First-principles data

## AuCu3-type ScIn3 (Pm-3m, no. 221), (111) facet, film thickness 12.9 Å
PW91 results
average DOS within approximately ±0.2 eV of the Fermi level: 0.546 states/eV per atom

## LiFe2ZnAs2 (Pmma, no. 51)
PET-OMat-S (machine-learned potential) results
compression modulus: 95 GPa

## HgSn3 (P6_3/mmc, no. 194), (0001) facet, film thickness 8.2 Å
PET-OMAD-S (machine-learned potential) results
surface energy σ: 0.32 J/m2

## CdZn2Te3 (P3m1, no. 156), V(Cd) (q = 0) defect, supercell size: 24 atoms
r2SCAN results
remark: doubtful: the moment doesn't fit the electron count, so bands are partly filled on this k-mesh
total spin moment per cell: 0.778 μB
largest atomic spin magnetic moment: 0.074 μB

## ScFeO3 (R32), Hf substituting for Sc, 1 in 8
PBE results
remark: not the ground state
cell parameter a: 5.225 Å
lattice parameter c: 14.24 Å
mean distance between the dopant and its 6 nearest neighbours: 2.098 Å
relative change in volume per atom: -0.502 %

## NbMoS2Se2 (P-6m2, no. 187)
GFN1-xTB (tight binding) results
remark: doubtful: it relaxed to a cell whose proportions differ from the given one's by over 8%
average DOS within approximately ±0.4 eV of the Fermi level: 0.665 states/eV per atom

## WMoN2 (P3m1, no. 156), V(W) (q = 0) defect (site 1 of 2), 32-atom cell, μi = μi(pure element)
PW91 results
remark: doubtful: it includes the strain energy of another functional's geometry
energy of formation: -0.26 eV

## AgCuNiSn (Pmn21), (100) surface, 8.9 Å film
PBE results
average nearest-neighbor distance ⟨dNN⟩: 2.642 Å
slab thickness between the outermost nuclei: 7.394 Å
minimum distance between any two atoms: 2.590 Å

## Mg3Zn3Te2Se4 (Cm, no. 8)
PBEsol results
compression modulus: 50 GPa

## InAl3AsPSb2 (Pmm2, no. 25)
PBE results
hole conductivity effective mass (directional harmonic mean): 0.151 m_0
Voigt–Reuss–Hill shear modulus: 31.42 GPa
isotropic Young's modulus in the Voigt–Reuss–Hill (VRH) scheme: 79.30 GPa
highest Γ-point phonon frequency of the simulation cell: 371.8 1/cm
E_mix (ref. InAl3As2Sb2 and InAl3P2Sb2, both Pmm2): 0.174 meV per atom
ν_VRH: 0.262

## Pt2Al3Ga (Pn-3m, no. 224)
PBEsol results
enthalpy of formation: -0.81 eV per atom

## ZrTiSi2 (Pmn2_1, no. 31)
PBE results
cell parameter a: 3.728 Å
b: 6.770 Å
lattice parameter c: 5.184 Å
D_calc: 4.957 g/cm3
average nearest-neighbor distance ⟨dNN⟩: 2.545 Å
minimum distance between any two atoms: 2.443 Å

## ZrGe (Fm-3m, no. 225), (001) facet, film thickness 16.2 Å
PBEsol results
WF: 4.37 eV

## ScGaN2 (R-3m, no. 166), (11-20) facet, film thickness 9.3 Å
LDA results
remark: doubtful: it includes the strain energy of another functional's geometry
surface energy σ: 2.44 J/m2

## layered hexagonal AlN (P6_3/mmc, no. 194), (0001) facet, film thickness 6.3 Å
HSE06@PBE results
electron affinity: 1.91 eV
observed: AlN (phase not stated): electron affinity = 1.9 eV (clean surface, approximate)

## Si2CGe (Cm), (010) surface, 8.6 Å film
PET-OMAD-S (machine-learned potential) results
surface energy σ: 1.15 J/m2

## Al6P5As (P-4m2, no. 115), P(As) (q = 0) defect, supercell size: 48 atoms
PBEsol results
mean outward relaxation of the nearest neighbours around the defect: -0.060 Å
maximum host-atom displacement Δr_max: 0.060 Å

## RhCo2 (P-3m1), (10-10) surface, 11.3 Å film
PET-OMat-S (machine-learned potential) results
surface energy σ: 2.27 J/m2

## W3MoSSe7 (P3m1, no. 156), V(Se) (q = 0) defect (site 5 of 7), 36-atom cell, μi = μi(pure element)
PET-OMat-S+D3(BJ) (machine-learned potential) results
energy of formation: 3.23 eV

## Sr2VO4, (001) film, about 13 Å thick, with Pb for the outermost Sr
PBEsol results
net magnetization: 0.11 μ_B/atom

## MgZnO2, (110) film, about 8 Å thick ({100} on the underlying cubic axes)
PBEsol results
electron affinity: 3.29 eV

## HfZrNiP (P2_1/m, no. 11), (010) facet, film thickness 3.6 Å
PBE results
average nearest-neighbor distance ⟨dNN⟩: 2.433 Å
slab thickness between the outermost nuclei: 1.751 Å
minimum distance between any two atoms: 2.385 Å

## InGaAlAs3 (Imm2, no. 44), V(As) (q = 0) defect (next to 2 Al and 2 In), supercell size: 30 atoms
PBEsol results
remark: doubtful: the moment doesn't fit the electron count, so bands are partly filled on this k-mesh
total spin moment per cell: 0.625 μB
largest atomic spin magnetic moment: 0.030 μB

## TiNbRu2 (P4/mmm, no. 123), Au(Ru) defect, 1 out of 16
PBEsol results
remark: doubtful
average DOS within approximately ±0.4 eV of the Fermi level: 0.760 states/eV per atom

## SrAu2 (P6/mmm), neutral Sr vacancy, 36-atom cell, Sr-rich
MACE-MPA-0 (machine-learned potential) results
energy of formation: 3.18 eV

## α-GeSe, 2D form, 3 ML
HSE06 results
calculated lowest direct bandgap: 1.375 eV
observed: GeSe (Pnma): smallest direct gap = 1.52 eV (nanostructure, 4 layers, diffuse reflectance)

## SrInAl2Sb (P3m1, no. 156), (11-20) facet, film thickness 4.5 Å
PBEsol results
average nearest-neighbor distance ⟨dNN⟩: 2.821 Å
slab thickness between the outermost nuclei: 3.217 Å
minimum distance between any two atoms: 2.690 Å

## Al (Fm-3m, no. 225)
PBEsol results
average volume per atom: 16.2 Å³/atom
observed: volume = 16.60 Å³/atom (diffraction)

## MnFeCo2 (Imm2, no. 44), (010) facet, film thickness 4.0 Å
PBEsol results
spin polarisation near the Fermi level: -52.27 %
largest atomic spin magnetic moment: 3.312 μB

## Ba2ZrTaO6 (Fm-3m)
PBEsol results
average DOS within approximately ±0.4 eV of the Fermi level: 0.190 states/eV per atom
Voigt–Reuss–Hill shear modulus: 92.96 GPa
isotropic Young's modulus in the Voigt–Reuss–Hill (VRH) scheme: 237.4 GPa
highest Γ-point phonon frequency of the simulation cell: 765.0 1/cm
ν_VRH: 0.277
polycrystalline longitudinal sound velocity: 6.296 km s⁻¹

## delafossite CuRhO2 (R-3m, no. 166)
MACE-MPA-0+D3(BJ) (machine-learned potential) results
average volume per atom: 11.9 Å³/atom
observed: volume = 11.71 Å³/atom (diffraction)

## Rb4HCl3 (P4/mmm, no. 123), (110) facet, film thickness 9.7 Å
HSE06@PBE results
calculated lowest direct bandgap: 4.032 eV